formula  space group  method  remark  result  measured
tetragonal FeNi2Ge  P4/mmm, No. 123  LDA  not the ground state  electronic density of states near the Fermi level (within about 0.2 eV) 0.839 states/eV per atom; mean Fermi speed 1.873 10⁵ m/s; spin polarisation near the Fermi level -70.11 %; maximum site-projected spin moment 2.027 μ_B  -
tetrataenite (FeNi)  -  SCAN  -  electronic density of states near the Fermi level (within about 0.2 eV) 0.595 states/eV per atom; mean Fermi speed 5.404 10⁵ m/s; spin polarisation near the Fermi level -55.09 %; maximum site-projected spin moment 2.915 μ_B  FeNi (alloy, Fm-3m): ordered moment 2.6 μB (for Fe, neutron diffuse scattering)
B2 TiRu  -  PBE  -  electronic density of states near the Fermi level (within about 0.2 eV) 0.256 states/eV per atom; mean Fermi speed 7.063 10⁵ m/s  -
HfTi2NbN4  Pmm2  PBE  -  electronic density of states near the Fermi level (within about 0.2 eV) 0.402 states/eV per atom  -